{"formula": "tetragonal ordered In₂P₀.₅Sb₀.₅Bi", "sg": "P4̄m2, tetragonal", "xc": "HSE06", "incompressibility [GPa]": 44}
{"formula": "trigonal Ti₄CN₃", "sg": "P3̄m1, trigonal", "xc": "HSE06", "density of states N(E) averaged over approximately E_F ± 0.2 eV [states/eV per atom]": 0.253}
{"formula": "tetragonal magnesium scandium selenide", "sg": "I4̄2m, tetragonal", "xc": "r²SCAN", "static k value": 8}
{"formula": "monoclinic VNi", "sg": "P2₁/m, monoclinic", "xc": "HSE06", "incompressibility [GPa]": 227}
{"formula": "orthorhombic BaMg₃O₄", "sg": "Cmmm, orthorhombic", "xc": "GGA-PBEsol", "lowest zone-center optical phonon frequency (negative if imaginary) [1/cm]": -126.3, "orientationally averaged electronic relative permittivity ε_r,∞": 4.008, "directionally averaged long-wavelength refractive index": 2.002}
{"formula": "rhombohedral ordered GaP₀.₈Sb₀.₂", "sg": "R3m, rhombohedral", "xc": "r2SCAN+rVV10", "formation energy [eV/atom]": -0.4}
{"formula": "orthorhombic tridymite (silica)", "sg": "C222₁, orthorhombic", "case": "[100] axis strained uniaxially by -0.8%", "xc": "SCAN+rVV10", "mean atomic volume [Å^3/atom]": 14, "experimental value": "unstrained SiO2 (C2221): volume 15.08 Å³/atom (diffraction)"}
{"formula": "tetragonal ZnSnO₂", "sg": "I4mm, tetragonal", "xc": "TASK", "theoretical bandgap [eV]": 2.5}
{"formula": "tetragonal Pb₃HgS₄", "sg": "P4/mmm, tetragonal", "xc": "HISS", "incompressibility [GPa]": 57}
{"formula": "cubic Rh₇Pt", "sg": "Fm3̄m, cubic", "xc": "PET-OMAD-S (machine-learned potential)", "longitudinal sound velocity v_l (polycrystalline) [km/s]": 6.053, "transverse wave speed c_T in a polycrystalline solid [km/s]": 3.497, "Debye temperature derived from elastic moduli [K]": 483.5}
{"formula": "hexagonal molybdenum phosphide", "sg": "P6̄m2, hexagonal", "case": "[112̄0]–[11̄00] shear strain: +2.25%", "xc": "HSE06", "remark": "without LO-TO splitting", "maximum zone-center phonon frequency (no LO-TO splitting) [1/cm]": 425, "experimental value": "unstrained MoP (P-6m2): highest zone-centre phonon 409 cm⁻¹ (single crystal, Raman at room temperature)"}
{"formula": "trigonal CaMg₅P₄", "sg": "P3̄m1, trigonal", "xc": "r²SCAN", "static k value": 17}
{"formula": "Mg2ZnSTe2", "sg": "Imm2", "xc": "mBEEF", "formation energy [eV/atom]": -1.0}
{"formula": "trigonal ZnHfN₂", "sg": "P3m1, trigonal", "case": "at a pressure of 15 GPa", "xc": "HSE06", "theoretical E_g^dir [eV]": 4.236}
{"formula": "B7N5P2", "sg": "I-4m2", "case": "at 10 GPa", "xc": "GGA-PBEsol", "remark": "without LO-TO splitting", "maximum zone-center phonon frequency (no LO-TO splitting) [1/cm]": 1149}
{"formula": "cubic ordered Zn₀.₂₅Cd₀.₇₅O", "sg": "Pm3̄m, cubic", "xc": "r²SCAN", "density of states N(E) averaged over approximately E_F ± 0.4 eV [states/eV per atom]": 0.179}
{"formula": "Sr2LaNbO6", "sg": "R-3", "xc": "r²SCAN", "remark": "doubtful", "directionally averaged hole effective mass (harmonic mean) [m_e]": 3.139}
{"formula": "CdPbSeTe", "sg": "P3m1", "case": "at 3 GPa", "xc": "LDA", "mean atomic volume [Å^3/atom]": 29}
{"formula": "monoclinic Cs₂KInCl₄", "sg": "P2/m, monoclinic", "xc": "r²SCAN", "CBM effective mass [m_e]": 0.68}
{"formula": "rhombohedral YInSe₂", "sg": "R3m, rhombohedral", "xc": "RPA@r2SCAN", "formation energy [eV/atom]": -1.5}
{"formula": "LuSbO4", "sg": "P21/c", "xc": "B1WC", "theoretical bandgap [eV]": 3.6}
{"formula": "monoclinic ordered In₀.₆Ga₀.₄P₀.₄Sb₀.₆", "sg": "C2, monoclinic", "case": "+1.6% biaxial strain in (010), no Poisson relaxation", "xc": "r²SCAN", "average nearest-neighbor distance ⟨d_NN⟩ [Å]": 2.543, "shortest center-to-vertex distance in the Sb coordination polyhedron [Å]": 2.673, "longest Sb–X distance (X = first-shell neighbor) [Å]": 2.859}
{"formula": "Ti6PdPb", "sg": "Pm-3", "xc": "GGA-PBEsol", "longitudinal sound velocity v_l (polycrystalline) [km/s]": 5.360, "transverse wave speed c_T in a polycrystalline solid [km/s]": 2.883, "Debye temperature derived from elastic moduli [K]": 375.6}
{"formula": "monoclinic Li₂CrOBr₅", "sg": "Cm, monoclinic", "xc": "PET-OMat-S (machine-learned potential)", "lowest zone-center optical phonon frequency (negative if imaginary) [1/cm]": 25.23}
{"formula": "trigonal VMoAs₂", "sg": "P3̄m1, trigonal", "xc": "GGA-PBEsol", "lowest zone-center optical phonon frequency (negative if imaginary) [1/cm]": 200.2, "basal-plane ρ_e-ph at 300 K [μΩ cm]": 35.15, "300 K lattice-scattering resistivity along c [μΩ cm]": 21.69, "EPC constant λ": 0.305, "mean free path of electrons at 300 K [nm]": 5.315}
{"formula": "Li3Ta2BiO9", "sg": "P-3m1", "xc": "optB88-vdW", "theoretical bandgap [eV]": 2.0}
{"formula": "monoclinic MnGaP₂O₈", "sg": "C2, monoclinic", "xc": "r²SCAN", "maximum atom-resolved spin moment [Bohr magnetons]": 3.341}
{"formula": "tetragonal RbCa₄P₂As", "sg": "P4/mmm, tetragonal", "xc": "PET-OMat-S (machine-learned potential)", "lowest zone-center optical phonon frequency (negative if imaginary) [1/cm]": -27.79}
{"formula": "tetragonal VAu", "sg": "P4/nmm, tetragonal", "case": "at a pressure of 16 GPa", "xc": "r²SCAN", "density of states N(E) averaged over approximately E_F ± 0.2 eV [states/eV per atom]": 0.572, "⟨v_F⟩ [10⁵ m/s]": 3.761, "spin polarization near the Fermi level [%]": 24.70, "maximum atom-resolved spin moment [Bohr magnetons]": 0.774}
{"formula": "LiCu2Si", "sg": "Fm-3m", "xc": "GGA-PBEsol", "formation energy [eV/atom]": -0.3}
{"formula": "tetragonal indium phosphide", "sg": "P4₂/mnm, tetragonal", "xc": "WC", "remark": "doubtful: it includes the strain energy of another functional's geometry", "total energy per atom referenced to the zinc-blende (B3) structure [meV/atom]": 71.10}
{"formula": "hexagonal Ba₂Zn₂SiAl", "sg": "P6̄m2, hexagonal", "case": "with the lattice vectors of Ba₂Zn₂SiSn", "xc": "r2SCAN+SOC", "density of states N(E) averaged over approximately E_F ± 0.2 eV [states/eV per atom]": 0.563}